DFT results

tetragonal TiZrGe (I4/mmm, No. 139) / MACE-MPA-0 (machine-learned potential) / Hill-averaged shear modulus GH 56.99 GPa / Hill-averaged Young's modulus 147.1 GPa / elastic stiffness constant C11 148.1 GPa / elastic stiffness constant C12 89.53 GPa / elastic stiffness constant C13 85.43 GPa / elastic stiffness constant C33 269.5 GPa
monoclinic Sr2ZrPbO6 (P2_1/c, No. 14) / r2SCAN (remark: doubtful) / orientationally averaged effective hole mass (harmonic average) 1.202 m0
InGa3AsBi3 (Amm2), on the lattice of InAl3AsBi3 / r2SCAN / mean distance to the closest neighbouring atom 2.633 Å / average Ga-site bond length (4 nearest neighbors) 2.703 Å
bct Si (I4/mmm, No. 139), at p = 2 GPa / r²SCAN0 / computed Eg (direct) 1.691 eV [experimental value: Si (Fd-3m) at ambient pressure: smallest direct gap 3.37 eV (298 K)]
hexagonal HfAg2 (P6/mmm, No. 191) / PBEsol / lowest optical phonon frequency at Γ (imaginary shown as negative) 55.28 1/cm
tetragonal BaAgO2 (P4/mmm, No. 123) / PBEsol / density of states within about 0.2 eV of the Fermi energy 0.166 states/eV per atom / average band velocity magnitude at EF 7.953 10⁵ m/s
monoclinic Al2SSe2 (C2/m, No. 12) / PET-OMAD-S+D3(BJ) (machine-learned potential) / atomic volume 21 Å3/atom
hexagonal Hf4SnPN2 (P-6m2, No. 187) / r2SCAN / phonon-limited basal-plane resistivity at 300 K 16.30 μΩ·cm / phonon-limited electrical resistivity ρc at 300 K 50.28 μΩ·cm / λ 0.382 / conduction-electron mean free path at 300 K 8.232 nm
tetragonal CdZnSe2 (I-42d, No. 122) / PBEsol / atomic volume 25 Å3/atom
tetragonal B2PN (P-4m2, No. 115) / GFN1-xTB (tight binding) / lowest optical phonon frequency at Γ (imaginary shown as negative) 387.7 1/cm
rhombohedral MgSnCl6 (R-3, No. 148) / PET-MAD-S 1.6 (machine-learned potential) / lowest optical phonon frequency at Γ (imaginary shown as negative) 97.93 1/cm
trigonal CaAl2SiGeO8 (P3, No. 143) / SevenNet-l3i5 (machine-learned potential) / formation energy from the elements -2.7 eV atom⁻¹
tetragonal Ti5Cr (P4/mmm, No. 123) / PET-OMat-S (machine-learned potential) / bulk modulus 103 GPa
Y2PtAg (Amm2) / PBEsol / lowest optical phonon frequency at Γ (imaginary shown as negative) 79.64 1/cm
tetragonal LaCoCd5 (P4/mmm, No. 123), at the lattice parameters of LaCoIn5 / r2SCAN / magnetic moment per atom 0.2 μB/atom
hexagonal La2AgCuSi2 (P-6m2, No. 187) / vdW-DF-cx / atomic volume 22 Å3/atom
rhombohedral Cd5SSeTe3 (R3m, No. 160) / HISS / average electron effective mass 0.14 m0
tetragonal FeZn3Te4 (P-42m, No. 111) / PBEsol / atomic volume 27 Å3/atom
ZrTiCo2Cu2In2 (P-4m2) / LDA / atomic volume 14 Å3/atom
orthorhombic Rb2PdTe2 (Immm, No. 71) / SG4 (remark: doubtful) / average high-frequency dielectric constant 7.614 / directionally averaged long-wavelength refractive index 2.759
RbKNaAs (P63mc), on the lattice of RbKNaSb / PET-OMAD-S (machine-learned potential) (remark: without LO-TO splitting) / highest phonon wavenumber at q = 0 (without LO–TO splitting) 123 1/cm
monoclinic Au3SiF7 (Cm, No. 8) / PBEsol (remark: doubtful) / orientationally averaged effective hole mass (harmonic average) 1.462 m0
orthorhombic SrAuZn2Sn (Imm2, No. 44) / HSE06 / computed E_gap 0.0 eV
Zn4As2IBr (I-4) / PBEsol / average electron effective mass 0.10 m0
tetragonal NiPdSi4 (P4/mmm, No. 123) / PET-OMAD-S (machine-learned potential) (remark: doubtful: the cell and its end members may not have kept one structure) / E_mix (ref. NiSi2 and PdSi2, both Fm-3m) 12.31 meV atom⁻¹
tetragonal LiLuS2 (I4_1/amd, No. 141) / PET-MAD-S 1.6+D3(BJ) (machine-learned potential) / atomic volume 19 Å3/atom
tetragonal Li2HgI4 (P-42m, No. 111) / LDA / formation energy from the elements -1.1 eV atom⁻¹
trigonal LuScN2 (P3m1, No. 156) / PET-OMat-S (machine-learned potential) / atomic volume 12 Å3/atom
trigonal PdCuNiSn2 (P3m1, No. 156) / PBEsol / atomic volume 17 Å3/atom
layered perovskite K2SrTa2O7, at p = 12 GPa / DSH / computed Eg (direct) 5.499 eV
monoclinic NaO3 (P2_1, No. 4), at p = 5 GPa / optB88-vdW (remark: doubtful: the cell's symmetry or starting geometry may have kept it from a lower structure) / atomic volume 11 Å3/atom [experimental value: NaO3 (Imm2) at ambient pressure: volume 13.33 Å³/atom (diffraction)]
monoclinic La4SnGe3 (Cm, No. 8) / PBEsol / formation energy from the elements -0.8 eV atom⁻¹